CaNiGeN (space group #129) was studied in r2SCAN meta-GGA, where its modulus of rigidity equals 54.6 GPa, its Young's modulus (Y) equals 142 GPa, its Poisson ratio (ν) equals 0.30, its theoretical density equals 5.23 g/cc, its incompressibility K equals 115 GPa and its A$_{U}$ equals 0.35.
Ba$_{2}$Cu$_{2}$PuS$_{5}$ (space group #12) was studied in r2SCAN meta-GGA, where its d$_{NN}$(Cu–S) equals 2.31 Å, its d$_{NN}$(Pu–S) equals 2.68 Å and its d$_{NN}$(Ba–S) equals 3.09 Å.
Within r2SCAN meta-GGA, GdScO3 (space group R-3) is found to have a B/G ratio of 2.41, a longitudinal sound velocity v$_{L}$ of 6.30 km/s, a shear sound velocity of 3.26 km/s, a v$_{m}$ of 3.65 km/s, a Debye temperature of 457 K and a minimal lattice thermal conductivity (k$_{min}$) of 1.3 W/(m·K). Experiment gives GdScO3 (Pnma) a longitudinal speed of sound of 6.57 km/s (averaged as for a polycrystal, from the elastic constants) and a transverse speed of sound of 3.55 km/s (averaged as for a polycrystal, from the elastic constants).
Within HSE06 hybrid DFT, AcRuSbO (space group #129) is found to have a calculated band gap including spin-orbit coupling of 0.00 eV.
Y8RhGe3Te4 (space group R-3m) was studied in r2SCAN+rVV10, where its avg. Bader charge (Y) equals 1.73 e, its avg. Bader charge (Rh) equals -2.00 e, its avg. Bader charge (Ge) equals -2.09 e and its avg. Bader charge (Te) equals -1.39 e.
Within r2SCAN meta-GGA, YSnGe$_{2}$ (space group #123) is found to have a density of states at the Fermi level with spin-orbit coupling of 0.47 per eV per atom.
Ba$_{2}$SeS (space group #59) was studied in r2SCAN+rVV10, where its calculated electronic band gap equals 2.4 eV.
Within r2SCAN+rVV10, SrCa2P2 (space group P-3m1) is found to have an energy offset between the first and second valence bands of 0.25 eV.
C$_{14}$H$_{14}$CdCl$_{2}$N$_{2}$O (space group #2) was studied in r2SCAN+rVV10, where its number of 2p electrons per nitrogen atom in filled states equals 3.6, its occupied N 2p band centre relative to the VBM equals -4.72 eV, its number of 1s electrons per hydrogen atom in filled states equals 0.7, its occupied H 1s band centre relative to the VBM equals -5.61 eV, its number of 4d electrons per cadmium atom in filled states equals 10 and its occupied Cd 4d band centre relative to the VBM equals -7.26 eV.
Within r2SCAN meta-GGA, LaIr$_{12}$B$_{6}$ (space group #166) is found to have a density of states at the Fermi level with spin-orbit coupling of 0.67 per eV per atom and a spin-orbit-corrected cohesive energy E$_{coh}$ of 6.51 eV per atom.
ScHf$_{3}$ (space group #44) was studied in r2SCAN meta-GGA, where its number of 3d electrons per scandium atom in filled states equals 1.8, its centroid of the occupied Sc 3d PDOS (E$_{F}$ = 0) equals -1.22 eV, its number of 5d electrons per hafnium atom in filled states equals 3.1 and its centroid of the occupied Hf 5d PDOS (E$_{F}$ = 0) equals -1.45 eV.
C$_{9}$H$_{21}$O$_{4}$P (space group #173) was studied in r2SCAN+rVV10 shifted to the HSE06 gap, where its refractive index n (λ → ∞) equals 1.59, its high-frequency relative permittivity equals 2.51, its n at 589 nm equals 1.60, its birefringence in the long-wavelength limit equals 0.017, its birefringence (λ = 589 nm) equals 0.018 and its reciprocal dispersive power equals 68.
Hf4Ru3Zn (space group Pmmm) was studied in r2SCAN meta-GGA, where its electronic density of states at the Fermi level N(E$_{F}$) equals 0.22 per eV per atom.
Within r2SCAN+U shifted to the HSE06 gap, Ag2NiInF7 (space group Imma) is found to have a refractive index n (λ → ∞) of 1.58, a high-frequency relative permittivity of 2.51, a n at 589 nm of 1.60, a birefringence in the long-wavelength limit of 0.011, a birefringence (λ = 589 nm) of 0.011 and a reciprocal dispersive power of 49.
Ca$_{2}$Pd$_{2}$Au$_{5}$In (space group #127) was studied in r2SCAN meta-GGA, where its volume equals 20 Å³ per atom.
Ba2Pd2In3 (space group C2/m) was studied in r2SCAN meta-GGA, where its unscreened free-carrier plasma energy ħω_p equals 3.49 eV, its smallest principal Drude plasma energy ħω_p equals 2.83 eV, its lowest plasmon frequency equals 9.94 eV, its localized surface plasmon resonance quality factor −ε$_{1}$/ε$_{2}$ at 633 nm equals 0.18, its total solar absorptance of an opaque surface equals 42 % and its luminous transmittance of a 10 nm thick film equals 32 %.
Within r2SCAN shifted to the HSE06 gap, KLiPbF$_{4}$ (space group #11) is found to have a photon energy at which the direct absorption coefficient reaches 1 μm⁻¹ of 5.75 eV, a calculated absorption onset relative to the band gap of 0.02 eV, a photon energy at which the direct absorption coefficient reaches 10 μm⁻¹ of 5.80 eV, an α$_{direct}$ at λ = 589 nm of 0.00 per μm and a theoretical maximum power conversion efficiency of a 0.5 μm thick solar cell from direct absorption of 0.0 %.
Pt$_{7}$Cu$_{3}$ (space group #12) was studied in r2SCAN meta-GGA, where its interband imaginary permittivity ε″ at 0.5 eV equals 163, its interband imaginary permittivity ε″ at 0.75 eV equals 112, its interband imaginary permittivity ε″ at 1 eV equals 72, its interband imaginary permittivity ε″ at 1.25 eV equals 48, its interband imaginary permittivity ε″ at 1.5 eV equals 33 and its interband imaginary permittivity ε″ at 2 eV equals 22.
Within r2SCAN meta-GGA, TaIrCuAl (space group #216) is found to have a convex hull distance ΔE$_{hull}$ of 45 meV atom⁻¹, a cohesive energy of 6.19 eV per atom, a theoretical density of 13.22 g/cc and an E$_{form}$ (SOC) of -0.555 eV per atom.
Ni$_{2}$RhCu$_{6}$ (space group #187) was studied in r2SCAN meta-GGA, where its ΔH$_{f}$ equals 0.1 eV per atom.
Pu2C3-type Lu$_{2}$C$_{3}$ (space group #220) was studied in r2SCAN meta-GGA, where its nearest-neighbour C–C distance equals 1.34 Å and its d$_{NN}$(Lu–C) equals 2.42 Å.
Mn3SbO8 (space group P63mc) was studied in r2SCAN+U, where its number of 3d electrons per manganese atom in filled states equals 4.8, its centroid of the occupied Mn 3d PDOS (E$_{F}$ = 0) equals -5.30 eV, its number of 5s electrons per antimony atom in filled states equals 0.7, its centroid of the occupied Sb 5s PDOS (E$_{F}$ = 0) equals -9.82 eV, its number of 5p electrons per antimony atom in filled states equals 1.0 and its centroid of the occupied Sb 5p PDOS (E$_{F}$ = 0) equals -6.55 eV.
Within r2SCAN meta-GGA, Sc3Rh2Si4 (space group C2/m) is found to have a volume of 16 Å³ per atom.
TaVSe$_{4}$ (space group #12) was studied in HSE06 hybrid DFT, where its calculated electronic band gap equals 0.0 eV.
Rb$_{2}$CdPuO$_{6}$ (space group #225) was studied in r2SCAN meta-GGA, where its volume equals 15 Å³ per atom.
Within r2SCAN meta-GGA, La5Si3O (space group P63/mcm) is found to have a mean interband ε″ (800–2500 nm) of 20.
Zn$_{2}$InGaCl$_{6}$ (space group #15) was studied in r2SCAN+rVV10, where its volume equals 25 Å³ per atom.
C8H16Ba2O14 (space group P-1) was studied in r2SCAN+rVV10, where its calculated minimum vertical gap between the valence and conduction bands equals 4.98 eV.
Within r2SCAN meta-GGA, K2CrO3(SO4) (space group P21/c) is found to have a d$_{NN}$(S–O) of 1.45 Å, a d$_{NN}$(Cr–O) of 1.59 Å and a d$_{NN}$(K–O) of 2.73 Å.
Within r2SCAN meta-GGA, Eu5Rh2 (space group C2/c) is found to have an elastic constant C$_{11}$ of 54.3 GPa, an elastic constant C$_{12}$ of 23.1 GPa, an elastic constant C$_{13}$ of 27.1 GPa, an elastic constant C$_{22}$ of 47.6 GPa, an elastic constant C$_{23}$ of 28.6 GPa and an elastic constant C$_{33}$ of 60.0 GPa.
LaY$_{2}$P (space group #166) was studied in r2SCAN+rVV10, where its unscreened free-carrier plasma energy ħω_p equals 2.04 eV, its smallest principal Drude plasma energy ħω_p equals 1.44 eV, its lowest plasmon frequency equals 12.61 eV, its localized surface plasmon resonance quality factor −ε$_{1}$/ε$_{2}$ at 633 nm equals 0.25, its total solar absorptance of an opaque surface equals 48 % and its luminous transmittance of a 10 nm thick film equals 42 %.
RuS (space group P4/nmm) was studied in r2SCAN+rVV10, where its absorption cross section per unit volume of a small sphere in water from 400 to 700 nm equals 9.6 μm²/μm³ and its absorption cross section per unit volume of a small sphere in water from 700 to 1350 nm equals 3.7 μm²/μm³.